Computed values

ordered Mg₀.₇₅Zn₀.₂₅O in Pm-3m, No. 221, -2% biaxial strain in the (001) plane / PBEsol on HSE06 bands+SOC / electron mobility at 300 K (mean over directions) 271.9 cm²/(V s) / electron mobility at 300 K (in the strained plane, on average) 281.9 cm²/(V s) / electron mobility at 300 K (normal to the strained plane) 251.8 cm²/(V s)
germanium, at 2 GPa / PBEsol on HSE06 bands+SOC / electron mobility at 300 K (mean over directions) 3151 cm²/(V s) / hole mobility at 300 K (mean over directions) 1940 cm²/(V s) [measured: Ge (Fd-3m) at ambient pressure: hole mobility 1900 cm²/(V s) (295 K); Ge (diamond structure, Fd-3m) at ambient pressure: electron mobility 3800 cm²/(V s) (298 K)]